Calculated properties

Q: What does PBEsol give for TiCr3Al2C2 (P3m1) (+3.38% shear strain between [1-100] and [11-20])?
A: The density of electronic states g(E) within roughly 0.2 eV on either side of the Fermi level is 0.607 states/eV per atom, the strain energy per atom is 5.668 meV/atom and the shear stress is 4.677 GPa.

Task: estimate the PW91 result for tetragonal InAlN₂ (P4/mmm).
Answer: lowest zone-center optical phonon frequency (negative if imaginary) -159.8 cm^-1

Task: estimate the MACE-MPA-0+D3(BJ) (machine-learned potential) result for Bi4Se3Te3 (Pm) (remark: without LO-TO splitting).
Answer: maximum zone-center phonon frequency (no LO-TO splitting) 174 cm^-1
In the lab, Bi2Se1.5Te1.5 (alloy, rhombohedral tetradymite, mixed Se/Te outer layers, R-3m) shows a highest zone-centre phonon of 160.6 cm⁻¹ (Raman spectroscopy).

Task: estimate the PET-OMAD-S (machine-learned potential) result for a sheet of SnGeS2.
Answer: average in-plane Young's modulus of the sheet 29.69 N/m

Q: What does PBEsol give for cubic MgZnGa₄O₈ (F4̄3m)?
A: The density is 5.648 g/cc, the mean nearest-neighbour (NN) spacing is 1.979 angstrom, the a-axis lattice constant is 8.359 angstrom and the average Ga-site bond length (6 nearest neighbors) is 2.000 angstrom.

Task: estimate the PBEsol result for tetragonal Sr₃ZrHf₂O₉ (P4/mmm) ((001) in-plane biaxial strain of -1.5%).
Answer: average volume per atom 13.6 Å3/atom

Task: estimate the PBEsol result for InGa4P2Sb3 (R3m) (+1.5% biaxial strain in the (0001) plane).
Answer: density of electronic states g(E) within roughly 0.2 eV on either side of the Fermi level 0.036 states/eV per atom, strain energy per atom 4.379 meV/atom and avg. in-plane stress (+ = tension) 1.830 GPa

Task: estimate the PBE result for monoclinic InB₃Sb₄ (Pm).
Answer: E_f 0.49 eV atom⁻¹

Q: What does MACE-MPA-0 (machine-learned potential) give for trigonal GaAlAs₂ (P3m1) (ordered P3m1 structure with 17% unlike-atom pairs)?
A: The E_f is -0.42 eV atom⁻¹.

Q: What does r2SCAN+D3(BJ) give for zinc-blende ZnS (F-43m) (+3% biaxial strain in the (001) plane)?
A: The lowest zone-center optical phonon frequency (negative if imaginary) is 266.3 cm^-1.

Q: What does PET-MAD-S 1.6 (machine-learned potential) give for HfZr3O8 (P-4m2) (-3% uniaxial strain along [001])?
A: The strain energy per atom is 9.939 meV/atom and the uniaxial stress (tension positive) is -9.832 GPa.

Q: What does GFN1-xTB (tight binding) give for trigonal GeSi₄C₅ (P3m1) ((0001) in-plane biaxial strain of +0.5%)?
A: The conduction-band effective mass is 0.54 m₀.

Task: estimate the PET-MAD-S 1.6 (machine-learned potential) result for rhombohedral Sc₂InAlN₄ (R3̄m) (ordered R3̄m structure with 20% unlike-atom pairs).
Answer: energy difference ΔE with respect to the R3̄m arrangement having 40% dissimilar-atom pairs 0.118 meV/atom

Q: What does PET-OMat-S (machine-learned potential) give for cubic AuCdSb (F4̄3m) (ε = +2.4% along [001], all other strain components zero)?
A: The strain energy per atom is 2.495 meV/atom and the uniaxial stress (tension positive) is 1.257 GPa.

Task: estimate the SevenNet-0 (machine-learned potential) result for Cu.
Answer: compression modulus 143 GPa
In experiments on Cu (Fm-3m), the bulk modulus is 139 GPa (single crystal, from elastic constants).

Task: estimate the PBE+D3(BJ) result for trigonal W₂MoS₄Se₂ (P3m1) (uniaxial [0001] strain of -1%).
Answer: mean transverse normal strain 0.060 %

Q: What does LDA give for Te-I (remark: doubtful: so small a gap may close between the k-points)?
A: The calculated bandgap is 0.03 eV.
Measurements on it find a band gap of 0.33 eV (0 K).

Q: What does r2SCAN give for a sheet of TiBr3 (on the lattice of TiCl3)?
A: The mean nearest-neighbour (NN) spacing is 2.559 angstrom, the z_max − z_min of the atomic positions is 3.059 angstrom and the average Br-site bond length (2 nearest neighbors) is 2.559 angstrom.

Task: estimate the PET-MAD-S 1.6 (machine-learned potential) result for orthorhombic Sr₂Si (+1.5% (010) biaxial strain, out-of-plane dimension fixed).
Answer: strain energy per atom 3.333 meV/atom and avg. in-plane stress (+ = tension) 1.032 GPa

Task: estimate the PBE result for SiO2 (C2/c).
Answer: d_min(Si–any atom) 1.616 angstrom

Q: What does PBE give for monoclinic InAuS₃ (C2/c) ((100) in-plane biaxial strain of -1.2%)?
A: The orientationally averaged effective hole mass (harmonic average) is 2.322 m₀, the strain energy per atom is 1.100 meV/atom and the avg. in-plane stress (+ = tension) is -0.647 GPa.

Q: What does LDA give for cubic LiNi₂S₄ (Fd3̄m)?
A: The average volume per atom is 15.1 Å3/atom.

Q: What does PBE+D3 give for rhombohedral KBiO₂ (R3̄m) (P = 2.5 GPa)?
A: The average volume per atom is 17.2 Å3/atom.
As measured, KBiO2 (C2/c) at ambient pressure has a volume of 18.92 Å³/atom (diffraction).

Q: What does PBEsol give for rhombohedral HfZr₂TiSe₈ (R3m) (P = 6 GPa)?
A: The change in cell volume is -6.245 %.